First-principles data

CaY2InC (space group P4/mmm); PBEsol (remark: without LO-TO splitting); highest Γ-point phonon frequency 341 cm-1
LaAu2Sn2 (space group P21/m); PET-OMat-S (machine-learned potential); bulk modulus 75 GPa
CsTlHfF$_6$ (space group P312, trigonal); r2SCAN; cell volume per atom 23.7 A^3/atom
Ga5PAsSb3 (space group Imm2), on the lattice of Al5PAsSb3; r2SCAN; average nearest-neighbour interatomic distance 2.554 Å; ⟨d⟩ from the Ga site to its 4 NNs 2.572 Å
PtCu (space group P4mm, tetragonal); PBEsol; cell volume per atom 13.2 A^3/atom
La$_2$Ni$_2$AsP (space group P-6m2, hexagonal); MACE-MPA-0 (machine-learned potential); formation energy -1.13 eV atom⁻¹
V$_2$TaSn (space group Cmcm, orthorhombic), -2.25% (001) biaxial strain, out-of-plane dimension fixed; HSE06; wavenumber of the lowest-lying optical phonon at the Brillouin zone centre (negative if imaginary) 79.94 cm-1
Ba$_2$Cd$_2$Au$_4$ZnHg (space group C222, orthorhombic); r2SCAN (remark: doubtful); DOS near E$_F$ (about ±0.2 eV) 0.456 states/eV per atom
IrAgSn$_4$ (space group P4/mmm, tetragonal); HSE06; DOS near E$_F$ (about ±0.4 eV) 0.370 states/eV per atom; highest zone-center phonon frequency of the computed cell 166.7 cm-1
CaZn$_3$O$_4$ (space group P-4m2, tetragonal); BLYP; cell volume per atom 13.9 A^3/atom
β-bismuth tetratitanate, biaxially strained by +1% in the (001) plane; HSE06; calculated minimum direct band gap 3.984 eV; strain energy 2.104 meV per atom; average in-plane stress (tensile positive) 2.768 GPa
K$_2$ScTlI$_6$ (space group R3, rhombohedral); r2SCAN; wavenumber of the lowest-lying optical phonon at the Brillouin zone centre (negative if imaginary) 29.78 cm-1; average high-frequency dielectric constant 3.809; zero-frequency electronic refractive index (directional average) 1.952
AgAuN$_4$Te$_2$ (space group P-1, triclinic), under uniaxial strain of +0.75% in the [010] direction; rVV10 (remark: without LO-TO splitting); highest Γ-point phonon frequency 2295 cm-1
CsCuSe (space group Cmcm, orthorhombic), under uniaxial strain of -1.2% in the [100] direction; PBE0+SOC; calculated band gap E$_g$ 3.40 eV
FeNi7 (space group Fm-3m); r2SCAN; net magnetization 1.02 μB per atom
LiNbO3-type magnesium metasilicate; PBEsol; Θ$_D$ (elastic) 995.8 K [observed: MgSiO3 (enstatite, Pbca): Debye temperature 731 K (from elastic constants, from room-temperature mean sound velocity)]
BaLaNi$_2$P$_2$ (space group P-3m1, trigonal), using the BaLaNi$_2$As$_2$ cell parameters; PBEsol+DMFT; largest persistent d-electron local moment in the paramagnet 0.120 μ_B; max. instantaneous d moment 0.983 μ_B; mass enhancement m*/m 1.419
Ti4Pt (space group R-3m), on the lattice of V4Pt; r2SCAN; average nearest-neighbour interatomic distance 2.552 Å; ⟨d⟩ from the Ti site to its 14 NNs 2.767 Å
Mg$_2$ZnCd$_3$Se$_2$Te$_4$ (space group C2, monoclinic); PET-OMat-S (machine-learned potential); bulk modulus 38 GPa
CsBrF$_2$ (space group R-3m, rhombohedral), biaxially strained by +0.75% in the (0001) plane; PBEsol; wavenumber of the lowest-lying optical phonon at the Brillouin zone centre (negative if imaginary) 60.34 cm-1; average high-frequency dielectric constant 2.738; zero-frequency electronic refractive index (directional average) 1.655; birefringence (n$_e$ − n$_o$) 0.230
HgTe (space group C222); PBEsol; cell volume per atom 30.7 A^3/atom [observed: HgTe (F-43m): volume 34.01 Å³/atom (diffraction)]
Cs$_2$MoBr$_5$ (space group P4/mmm, tetragonal); vdW-DF2 (remark: not the ground state); cell volume per atom 41.8 A^3/atom
CsK$_4$H$_5$ (space group C2/m, monoclinic); LDA; hole effective mass m$_h$* harmonically averaged over directions 1.384 m₀
A15 Ta$_3$Au, biaxially strained by +0.5% in the (001) plane; EAM (force field) (remark: without LO-TO splitting); highest Γ-point phonon frequency 199 cm-1
BTe (space group P-3m1, trigonal); r2SCAN+D3(BJ); wavenumber of the lowest-lying optical phonon at the Brillouin zone centre (negative if imaginary) 95.28 cm-1
BeCdGeS3O (space group P1), +2% biaxial strain in the (010) plane; MACE-MPA-0 (machine-learned potential); cell volume per atom 19.5 A^3/atom
cubic barium fluoride (space group Fm-3m, cubic), C2/m symmetry prior to optimization; PBEsol; total energy relative to the CaF₂-type structure 0.02 meV per atom; Poisson's ratio (Voigt–Reuss–Hill average) 0.318; polycrystalline longitudinal sound velocity 4.384 km/s; shear sound speed (polycrystalline) 2.267 km/s; Θ$_D$ (elastic) 282.1 K [observed: Poisson's ratio 0.31 (fluorite), longitudinal speed of sound 4.342 km/s (fluorite, 298 K, Hill average, pulse superposition), transverse speed of sound 2.284 km/s (fluorite, 298 K, Hill average, pulse superposition), Debye temperature 282 K (cubic)]
FeRuRhGe (space group F-43m); vdW-DF2; DOS near E$_F$ (about ±0.2 eV) 0.918 states/eV per atom; average electron speed at the Fermi level 1.910 10⁵ m/s; spin polarization near the Fermi level -70.81 %; highest spin moment of any atom 3.013 μ_B
VCl$_2$ (vanadium(II) chloride) (space group C2/m, monoclinic), [010], [001] shear strain component = +3%; rVV10; net magnetization 0.00 μB per atom
Y$_4$SbS$_3$ (space group Cmmm, orthorhombic); LDA; formation energy -1.97 eV atom⁻¹
LaBiO2Cl2 (space group P4mm); PBEsol; calculated minimum direct band gap 2.656 eV
FrCsBaSrF$_6$ (space group F-43m, cubic); AM05 (remark: doubtful: it includes the strain energy of another functional's geometry); formation energy -3.31 eV atom⁻¹